Simulation summary

Task: estimate the r2SCANh result for VTa3O10 (space group No. 6) ((100) in-plane biaxial strain of +0.75%).
Answer: calculated E_g (direct) 2.711 eV

Q: What does DFT-r2SCAN give for α-quartz silicon(IV) oxide (space group No. 152)?
A: The energy difference ΔE with respect to the P41212 phase is -6.19 meV atom⁻¹.

Task: estimate the optB88-vdW result for tetragonal lead(II) titanate.
Answer: hole effective mass (harmonic mean over directions) 0.513 m_e

Task: estimate the PET-MAD-S 1.6 (machine-learned potential) result for a sheet of WSSe (+0.8% biaxial strain in its plane).
Answer: wavenumber of the lowest-lying optical phonon at the Brillouin zone centre (negative if imaginary) 187.4 cm⁻¹

Task: estimate the optB88-vdW result for SrO2 (space group I4/mmm).
Answer: calculated band gap 2.7 eV

Q: What does DFT-PBE give for GaPtOsMn (space group No. 160)?
A: The lattice parameter a is 4.322 Å, the lattice parameter c is 10.62 Å, the mass density is 14.78 g/cm³, the average nearest-neighbor distance ⟨d_NN⟩ is 2.639 Å, the minimum first-shell coordination distance d_min of Os is 2.634 Å and the longest Os–neighbour distance in the first coordination sphere is 2.672 Å.

Task: estimate the PET-OMAD-S (machine-learned potential) result for cinnabar-type mercury(II) selenide.
Answer: atomic volume 25 Å³ per atom
Experiment gives HgSe (F-43m) a volume of 27.98 Å³/atom (diffraction).

Q: What does PET-OMAD-S (machine-learned potential) give for Zn3S2Se (space group No. 156) (remark: without LO-TO splitting)?
A: The highest-frequency Γ mode without LO–TO splitting is 329 cm⁻¹.